Computed values

Formula; Symmetry; System; Method; Volume [Å³/atom]; measured
ordered NaCl0.2Br0.8; I4/mmm, No. 139; -; PBE; 27; -
ordered ZnS0.5Se0.5; P63mc, No. 186; -; PET-MAD-S 1.6 (machine-learned potential); 21; -
Cd2PCl; R3m; +2.4% biaxial strain in the (0001) plane; vdW-DF-cx; 29; -
TiMnSi2; P21; -1% uniaxial strain along [001]; PET-OMat-S (machine-learned potential); 13; -
Cs2LiSbI6; Fm-3m; +1.5% biaxial strain in the (001) plane; SevenNet-0 (machine-learned potential); 46; -
rutile GeO2; P42/mnm; -; r2SCAN; 9; volume = 9.21 Å³/atom (diffraction)
KNbO3; Pm-3m; -; MACE-MPA-0+D3(BJ) (machine-learned potential); 13; KNbO3 (P4mm): volume = 12.98 Å³/atom (diffraction)
GaIn2O6Sc; R3, No. 146; -; SevenNet-0+D3(BJ) (machine-learned potential); 12; -
NiPdSi2; Pmn21, No. 31; uniaxial [010] strain of -3%; PBE; 14; -
CInNbSn; P3m1, No. 156; under 0.5 GPa; PBE; 21; -
O2Ti; Fd-3m, No. 227; -; PBEsol; 24; O2Ti (P42/mnm): volume = 10.41 Å³/atom (diffraction)
AsCeNi; P63/mmc, No. 194; -; PBEsol; 19; -